{"compound": "YBiO4", "space_group": "C2/c", "method": "DFT-r2SCAN", "remark": "without LO-TO splitting", "highest Γ-point phonon frequency [cm-1]": 641}
{"compound": "MgCd2Zn2S5", "space_group": "Imm2", "system": "+1% equibiaxial strain in (001)", "method": "PET-OMat-S (machine-learned potential)", "min. optical phonon freq. at Γ (imag. as negative) [cm-1]": 45.57}
{"compound": "Ba4O3", "space_group": "P-43m", "method": "BEEF-vdW", "bulk modulus B [GPa]": 31}
{"compound": "Y2Au2Te", "space_group": "Amm2", "method": "AM05", "DOS within ~0.4 eV of E_F [states/eV per atom]": 0.828}
{"compound": "Zr2TiCo6Sn3", "space_group": "Immm", "method": "PBEsol+DMFT", "largest persistent d-electron local moment in the paramagnet [μB]": 0.596, "maximum equal-time d-shell moment [μB]": 1.587, "effective mass enhancement": 2.146}
{"compound": "Ba2IrO4", "space_group": "I4/mmm", "system": "shear strain of +2.4% between the [100] and [001] directions", "method": "DFT-r2SCAN", "min. optical phonon freq. at Γ (imag. as negative) [cm-1]": 95.68}
{"compound": "stannite Cu2ZnGeS4", "space_group": "I-42m", "system": "-1% biaxial strain in the (001) plane", "method": "DFT-HSE06", "a-axis length [Å]": 5.254, "cell length c [Å]": 10.86, "ρ [g cm⁻³]": 4.358, "mean NN distance [Å]": 2.270, "shortest bond length from S to its first coordination sphere [Å]": 2.239, "longest S bond length in the first coordination shell [Å]": 2.356, "experiment": "unstrained Cu2ZnGeS4 (I-42m): a = 5.342 Å (reported as stannite, Cu/Zn disorder likely, X-ray diffraction); unstrained Cu2ZnGeS4 (stannite, I-42m): density 4.354 g/cm³ (300 K, X-ray)"}
{"compound": "titanium(IV) oxide-II", "space_group": "Pbcn", "method": "PBEsol+U", "average high-frequency dielectric constant": 6.608, "polarization-averaged long-wavelength refractive index": 2.571, "experiment": "TiO2 (phase not stated): refractive index 2.9 (at 488 nm, 298 K); TiO2 (rutile, P42/mnm): electronic permittivity 7"}
{"compound": "aluminum orthoniobate", "space_group": "P2/c", "method": "BLYP", "remark": "doubtful", "m_h* (harmonic average over directions) [m₀]": 1.436}
{"compound": "Cs2PoCl6", "space_group": "Fm-3m", "method": "DFT-PBEsol", "m_h* (harmonic average over directions) [m₀]": 2.227, "modulus of rigidity (Hill average) [GPa]": 5.84, "Hill-averaged Young's modulus [GPa]": 14.77, "C11 [GPa]": 16.81, "C12 [GPa]": 7.30, "C44 [GPa]": 6.70}
{"compound": "LiBeBi", "space_group": "P63mc", "method": "DFT-r2SCAN", "volume per atom [Å³ per atom]": 18.4}
{"compound": "Ta5Fe", "space_group": "P4/mmm", "system": "+2.4% biaxial strain in the (100) plane", "method": "PET-OMat-S (machine-learned potential)", "remark": "without LO-TO splitting", "highest Γ-point phonon frequency [cm-1]": 210}
{"compound": "zirconium monogermanide", "space_group": "Fm-3m", "method": "DFT-r2SCAN", "ΔE_f [eV/atom]": -0.86}
{"compound": "Ni3Cu", "space_group": "R-3m", "method": "DFT-HSE06", "DOS within ~0.4 eV of E_F [states/eV per atom]": 0.240, "spin polarisation in the vicinity of the Fermi level [%]": -6.52, "largest on-site spin moment [μB]": 1.070}
{"compound": "YZnAsO", "space_group": "P4/nmm", "method": "DFT-r2SCAN", "computed bandgap energy [eV]": 1.60, "experiment": "band gap 1.9 eV (optical)"}
{"compound": "ZrPtPdAu", "space_group": "Pmmm", "method": "DFT-PBEsol", "min. optical phonon freq. at Γ (imag. as negative) [cm-1]": 82.25}
{"compound": "KRbNa2Cd2Te4", "space_group": "C222", "method": "DFT-PBEsol", "longitudinal sound speed in the polycrystalline material [km/s]": 2.482, "transverse sound velocity v_t of the polycrystalline aggregate [km/s]": 1.242, "Debye characteristic temperature from elastic data [K]": 129.2}
{"compound": "hexagonal hafnium diboride", "system": "+2% uniaxial deformation along [1-100], cell otherwise fixed", "method": "DFT-PBEsol", "DOS within ~0.2 eV of E_F [states/eV per atom]": 0.098, "energy relative to the unstrained structure [meV per atom]": 7.246, "uniaxial stress (tension positive) [GPa]": 11.64}
{"compound": "Zn3S2Se", "space_group": "Immm", "method": "DFT-HSE06", "ΔE_f [eV/atom]": -0.61}
{"compound": "Mn2RhGe", "space_group": "P4/mmm", "method": "DFT-PBEsol", "remark": "without LO-TO splitting", "highest Γ-point phonon frequency [cm-1]": 289}
{"compound": "cubic lead(II) titanate", "method": "DFT-r2SCAN", "computed minimum direct energy gap [eV]": 1.925}
{"compound": "AuAsO4", "space_group": "C2/c", "system": "at the lattice parameters of AuPO4", "method": "DFT-r2SCAN", "remark": "doubtful: two programs disagree under PBEsol", "mean distance d_avg of the 4 nearest atoms from the As site [Å]": 1.698}
{"compound": "Ta2WSi6", "space_group": "C222", "method": "DFT-PBEsol", "remark": "without LO-TO splitting", "highest Γ-point phonon frequency [cm-1]": 429}
{"compound": "Y2SiTe", "space_group": "C2/m", "method": "TM", "volume per atom [Å³ per atom]": 26.4}